Simulation summary

IrAgCu2 (P4/mmm)
functional: DFT (PBEsol)
mean atomic volume: 13.3 Å³/atom

zinc-blende GaAs (F-43m, cubic), 1 GPa
functional: DFT (PBE)
mean atomic volume: 23.6 Å³/atom
measured: GaAs (F-43m) at ambient pressure: volume = 22.59 Å³/atom (diffraction)

rock-salt NaCl (Fm-3m), -0.75% biaxial strain in the (001) plane
functional: hybrid DFT (HSE06)
computed bandgap energy: 6.66 eV
measured: unstrained NaCl (Fm-3m): band gap = 8.97 eV

cubic SrF2 (Fm-3m, cubic), 5 GPa
functional: PET-OMAD-S (machine-learned potential)
mean atomic volume: 15.0 Å³/atom
measured: SrF2 (Fm-3m) at ambient pressure: volume = 16.26 Å³/atom (diffraction)

Ti2Mo (P-3m1)
functional: DFT (PBEsol)
phonon contribution to the basal-plane electrical resistivity at 300 K: 60.48 uOhm cm
phonon resistivity ρ_ph parallel to c at T = 300 K: 23.99 uOhm cm
λ_e-ph: 0.903
electron mean free path at 300 K: 2.242 nm

ordered Mg0.75Zn0.25O (Pm-3m, cubic)
functional: DFT-LDA
mean atomic volume: 9.1 Å³/atom

cubic Li2S, (111) plane strained biaxially by -1.2%
functional: DFT (PBEsol)
mean atomic volume: 14.8 Å³/atom
measured: unstrained Li2S (Fm-3m): volume = 15.62 Å³/atom (diffraction)

PbCa3Se4 (Pm-3m, cubic)
functional: vdW-DF-C09
remark: doubtful
mixing energy relative to CaSe and PbSe in the Fm-3m structure: 13.15 meV per atom

CrB-type NiB, +3% (001) biaxial strain, out-of-plane dimension fixed
functional: DFT (PBEsol)
ρ(300 K): 12.8 uOhm cm
measured: unstrained NiB (Cmcm): resistivity = 50 μΩ cm (298 K)

zinc-blende AlAs, uniaxial strain ε = +0.5% along [111]
functional: DFT (PBEsol)
VRH shear modulus G: 39.68 GPa
polycrystalline Young's modulus (Hill): 100.4 GPa
strain energy per atom: 0.218 meV per atom
applied uniaxial stress (σ > 0 for tension): 0.611 GPa
Poisson's ratio (Hill): 0.265
measured: unstrained AlAs (F-43m): shear modulus = 42.4 GPa, Young's modulus = 116 GPa; unstrained AlAs (zincblende, F-43m): Poisson's ratio = 0.3

Al5BN6 (P31m, trigonal)
functional: DFT (PBEsol)
hole eff. mass (directional harmonic avg.): 0.699 m_0
VRH shear modulus G: 134.5 GPa
polycrystalline Young's modulus (Hill): 335.6 GPa
maximum zone-centre phonon frequency ω_max of the modelled cell: 814.5 cm-1
mixing energy relative to AlN and BN in the P63mc structure: 108.6 meV per atom
Poisson's ratio (Hill): 0.248

AuCu2 (Fd-3m)
functional: PET-OMAD-S (machine-learned potential)
remark: without LO-TO splitting
maximum zone-center phonon frequency (no LO-TO splitting): 350 cm-1

GaAlSb2 (P-4m2)
functional: GLLB-SC
computed minimum direct energy gap: 0.999 eV

BN (P-6m2), +1.5% biaxial strain in the (0001) plane
functional: PBE0@PBE
computed bandgap energy: 6.28 eV
measured: unstrained BN (P-6m2): optical gap = 6.04 eV (deep-UV cryogenic micro-photoluminescence of the exciton)

graphite (C) (P63/mmc, hexagonal), +2.4% (0001) biaxial strain, out-of-plane dimension fixed
functional: rev-vdW-DF2
strain energy per atom: 35.42 meV per atom
mean in-plane stress σ_∥ (positive = tensile): 26.77 GPa

2H-SnS2, (0001) plane strained biaxially by +1%
functional: GW (G0W0 from PBE)
computed minimum direct energy gap: 2.127 eV
measured: unstrained SnS2 (CdI2 type, P-3m1): smallest direct gap = 2.88 eV (single crystal, forbidden direct transitions, optical absorption)

α-quartz SiO2
functional: DFT (PBEsol)
c33: 88.57 GPa
c44: 52.48 GPa
Poisson's ratio (Hill): 0.037
speed of sound (longitudinal, polycrystalline): 5.661 km/s
transverse wave speed c_T in a polycrystalline solid: 3.925 km/s
elastic-constant Debye temperature T_D: 541.8 K
measured: C33 = 107.2 GPa (α-quartz, 298 K, constant electric field), C44 = 57.94 GPa (α-quartz, single crystal, 298 K), Poisson's ratio = 0.077 (quartz, single crystal, isotropic average), longitudinal speed of sound = 5900 m/s (quartz), transverse speed of sound = 4.09 km/s (295 K, Voigt-Reuss-Hill average of measured elastic constants), Debye temperature = 572 K (alpha-quartz, single crystal, 298 K, from elastic constants)

TiMoSiC (P63mc)
functional: DFT (r2SCAN)
average DOS within approximately ±0.2 eV of the Fermi level: 0.326 states/eV per atom

zinc-blende ZnSe (F-43m), +1% biaxial strain in the (111) plane
functional: Stillinger-Weber (force field)
remark: without LO-TO splitting
maximum zone-center phonon frequency (no LO-TO splitting): 334 cm-1
measured: unstrained ZnSe (zinc blende, F-43m): highest zone-centre phonon = 205 cm⁻¹ (powder, 300 K, Raman scattering)

wurtzite MgO (P63mc, hexagonal)
functional: DFT (PBEsol)
computed minimum direct energy gap: 3.386 eV
measured: MgO (magnesia, Fm-3m): band gap = 7.8 eV

ordered Ge0.25Si0.75 (P3m1, trigonal), (0001) plane strained biaxially by -2%
functional: DFT (r2SCAN)
strain perpendicular to the (0001) plane: 0.627 %

Nowotny–Juza ZnLiP, 8 GPa
functional: PBEsol+D3(BJ)
hole eff. mass (directional harmonic avg.): 0.225 m_0

MgCN2 (R-3m, rhombohedral)
functional: HSE06@PBE
computed minimum direct energy gap: 5.869 eV

ordered SrTe0.5S0.5 (P4/mmm, tetragonal)
functional: PET-OMAD-S (machine-learned potential)
transverse wave speed c_T in a polycrystalline solid: 2.443 km/s
elastic-constant Debye temperature T_D: 255.7 K

AgAl3 (P4/mmm, tetragonal), keeping the Ru3Ag lattice
functional: DFT (PBEsol)
orientationally averaged ρλ figure of merit: 7.552 10⁻¹⁶ Ω m²
resistivity–mean free path product in the basal plane: 6.556 10⁻¹⁶ Ω m²
out-of-plane (c-axis) ρλ product: 10.84 10⁻¹⁶ Ω m²
Poisson's ratio (Hill): 0.324
speed of sound (longitudinal, polycrystalline): 6.851 km/s
transverse wave speed c_T in a polycrystalline solid: 3.495 km/s

MoHfCP (P3m1, trigonal)
functional: DFT (r2SCAN)
ρ(300 K): 70.2 uOhm cm

PbCdSe2 (P-4m2, tetragonal)
functional: DFT (PBEsol)
hole eff. mass (directional harmonic avg.): 0.639 m_0

ZnBeS2 (P-4m2, tetragonal)
functional: MACE-MPA-0 (machine-learned potential)
remark: without LO-TO splitting
maximum zone-center phonon frequency (no LO-TO splitting): 512 cm-1

PbSnSr6O2 (Fm-3m, cubic)
functional: DFT (r2SCAN)
remark: doubtful: it includes the strain energy of another functional's geometry
mixing energy relative to Sr3PbO and Sr3SnO in the Pm-3m structure: 0.172 meV per atom

InGaN2 (P3m1), +2.4% biaxial strain in the (0001) plane
functional: DFT (PBEsol)
strain perpendicular to the (0001) plane: -1.472 %

wurtzite GaN (P63mc, hexagonal), (0001) plane strained biaxially by +1.5%
functional: GW (G0W0 from PBE)
computed minimum direct energy gap: 2.878 eV
measured: unstrained GaN (P63mc): band gap = 3.3 eV (298 K)

AlGa2P3 (P3m1, trigonal)
functional: DFT (PBEsol)
remark: without LO-TO splitting
maximum zone-center phonon frequency (no LO-TO splitting): 439 cm-1